DFT results

At the PBEsol level, As2AuBaIn [P3m1] (+1.5% strain applied along the [0001] axis) shows a V/N of 27.4 Å3/atom. At the PET-OMAD-S (machine-learned potential) level, CHfTi [R3m] ((10-10) in-plane biaxial strain of +1.5%) shows a V/N of 14.8 Å3/atom. At the r2SCAN level, MnWCoNi [Fmmm] (+1.5% biaxial strain in the (001) plane) shows a V/N of 11.9 Å3/atom. According to MACE-MPA-0 (machine-learned potential), BaN3Sn [Pm-3m] has a V/N of 16.9 Å3/atom. At the GFN1-xTB (tight binding) level, ordered Ge0.75Si0.25 [R3m] ((0001) in-plane biaxial strain of -2.25%) shows a V/N of 23.0 Å3/atom. At the PBE+D3(BJ) level, ordered MoSe1.75Te0.25 [Pm] ((001) in-plane biaxial strain of +4.5%) shows a V/N of 21.7 Å3/atom. According to PBEsol, MgZn2S3 [Pmn21] has a V/N of 20.3 Å3/atom. At the PBEsol+D3(BJ) level, ordered Mg0.5Zn0.5Se [P3m1] ((0001) in-plane biaxial strain of +1.6%) shows a V/N of 24.6 Å3/atom. At the PBE level, NaCl-type NdS (-1.2% strain applied along the [001] axis) shows a V/N of 23.9 Å3/atom. As measured, unstrained NdS (Fm-3m) has a volume of 23.03 Å³/atom (diffraction). According to SevenNet-l3i5 (machine-learned potential), HfN4TiZr2 [Pmm2] (Pmm2-type order, 46% pairs of dissimilar atoms) has a V/N of 11.5 Å3/atom. At the MACE-MPA-0+D3(BJ) (machine-learned potential) level, ScPb2TaO6 [P4/mmm] shows a V/N of 13.6 Å3/atom. At the PBE+U level, CrF2O3Ti [Cmcm] shows a V/N of 13.9 Å3/atom.